Calculated properties

| formula | symmetry | case | theory | remark | result | experimental value |
|---|---|---|---|---|---|---|
| GaCu2PdSc4 | R-3m | Cu_{Pd} (q = 0), 32-atom cell, from the pure elements | DFT (PBEsol) | - | formation energy 1.31 eV | - |
| NiMg6O8 | Fm-3m | - | HSE06 hybrid DFT | - | lattice constant a 8.320 Å; density 3.834 g/cm³; mean distance to the nearest neighbour 1.986 Å; mean distance from Mg to its 6 nearest neighbours 2.087 Å | - |
| Ti3Ir2Si3 | Cmcm | Cu substituting for Ir, 1 in 12 | HSE06 hybrid DFT | - | density of states within about 0.4 eV of the Fermi level 0.443 states/eV per atom | - |
| MoNi2Si2 | P4/mbm | neutral Si-on-Mo antisite, 30-atom cell | DFT (PBEsol) | - | density of states within about 0.4 eV of the Fermi level 0.310 states/eV per atom | - |
| Al5CuPtCo(110) surface | P4mm | 8.0 Å film | HSE12s | doubtful: it includes the strain energy of another functional's geometry | surface energy 1.25 J/m2 | - |
| AlGa4Zn3Ca2 | P-4m2 | Cd_{Al}, 1 in 4 | vdW-DF3-opt2 | - | density of states within about 0.4 eV of the Fermi level 0.320 states/eV per atom | - |
| ordered HfSe1.5Te0.5 | Pm | two-dimensional crystal, 1 layer | DFT-LDA | doubtful: it includes the strain energy of another functional's geometry | formation energy -1.13 eV/atom | - |
| AlCr4V | - | (101) thin film, about 8 Å thick, with W for the outermost Cr | r2SCAN meta-GGA | doubtful: the cells may be in different spin or electronic states, so their differences needn't come from the stated change | density of states within about 0.2 eV of the Fermi level 0.783 states/eV per atom | - |
| Hg4ZnMgSe6 | Cm | - | HSE06 hybrid DFT | - | computed band gap 0.76 eV | - |
| Al2Ir | P-62m | - | r2SCAN meta-GGA | - | formation energy -0.83 eV/atom | - |
| Al3Ga2Zn2 | C2/m | - | r2SCAN+SOC | - | computed band gap 0.00 eV | - |
| CuRh3 | I4/mmm | V_{Rh} (q = 0) (site 1 of 2), 32-atom cell, Cu-rich | r2SCAN meta-GGA | - | formation energy 2.32 eV | - |
| In3AlPt4Ta4 | P-43m | - | DFT (PBEsol) | - | hole mass (harmonic mean over directions) 0.216 m_e; shear modulus (Hill average) 74.54 GPa; Young's modulus (Hill average) 196.4 GPa; highest zone-centre vibration of the computed cell 300.0 cm⁻¹; energy of mixing from TaPtAl and TaPtIn in the F-43m structure 0.614 meV/atom; Poisson's ratio (Hill average) 0.318 | - |
| ZnAgY4(101) surface | P4/mmm | 10.2 Å film | r2SCAN+rVV10 | - | density of states within about 0.2 eV of the Fermi level 1.332 states/eV per atom | - |
| monoclinic VTe2 | C2/m | - | HSE06+D3(BJ) | - | net magnetic moment 0.57 μB/atom | - |
| GaLa3Si(010) surface | P21/m | 9.7 Å film | r2SCAN meta-GGA | - | work function 3.17 eV | - |
| MoGeSi(110) surface | P4/mmm | 9.2 Å film | DFT (PBEsol) | - | density of states within about 0.2 eV of the Fermi level 0.526 states/eV per atom | - |
| Sb10Se3 | R-3m | Br_{Se} (6-fold site), 1 in 12 | rVV10 | - | substitution energy -0.13 eV | - |
| AgY5(101) surface | P4/mmm | 13.6 Å film | r2SCAN+rVV10 | - | work function 3.10 eV | - |
| Nb2Co2In | P4/mbm | - | r2SCAN+rVV10 | - | volume 15.0 Å³/atom | - |
| TaHf3N4 | Pmm2 | Zr_{Hf} (site 2 of 3), 1 in 12 | DFT (PBEsol) | - | substitution energy -0.14 eV | - |
| PdLa2As(110) surface | Cmcm | 8.1 Å film | MACE-MPA-0 (machine-learned potential) | - | surface energy 0.96 J/m2 | - |
| AgGa4Al3 | P-1 | neutral Al vacancy (10-fold site), 32-atom cell, from the pure elements | rVV10 | doubtful: it includes the strain energy of another functional's geometry | formation energy -0.22 eV | - |
| Bi2OS2 | Cmme | Te substituting for S (4-fold site), 1 in 12 | optPBE-vdW | - | computed widest gap near the Fermi level 0.776 eV; computed gap between filled and empty levels 0.776 eV | Bi2OS2 (P4/nmm): optical gap = 0.99 eV (from a Tauc plot that assumes a direct transition, at an unstated temperature, by diffuse reflectance, on a powder) |
| SnPb4Te5(100) surface | Immm | 9.1 Å film | DFT-LDA | doubtful: it includes the strain energy of another functional's geometry | surface energy 0.41 J/m2 | - |
| Pb4Co11Si | Pm-3m | - | r2SCAN meta-GGA | doubtful: the cell and its end members may not have kept one structure | energy of mixing from Co11Si5 and Co11Pb5 in the Pm-3m structure 63.83 meV/atom | - |
| Ti2Ag | I4/mmm | Pb substituting for Ag, 1 in 9 | r2SCAN meta-GGA | - | density of states within about 0.4 eV of the Fermi level 0.813 states/eV per atom | - |
| ZnPdRhMg | F-43m | - | PET-OMAD-S (machine-learned potential) | - | lowest optical phonon at the zone centre (negative if imaginary) 156.3 cm⁻¹ | - |
| Bi2Ca2O7 | Imma | Zr_{Bi} (site 1 of 2), 1 in 8 | DFT (PBEsol) | - | net spin moment of the cell 1 μB; largest spin moment on one atom 0.219 μB | - |
| SnErGe | Cmcm | - | HSE06 hybrid DFT | - | computed band gap 0.00 eV | - |
| PdV5 | C2/m | - | SevenNet-l3i5 (machine-learned potential) | - | lowest optical phonon at the zone centre (negative if imaginary) 73.89 cm⁻¹ | - |
| CoNi3Cu2Al6 | Amm2 | neutral Cu-on-Ni antisite (site 1 of 3), 24-atom cell | HSE06 hybrid DFT | doubtful | net spin moment of the cell 2.429 μB; largest spin moment on one atom 1.368 μB | - |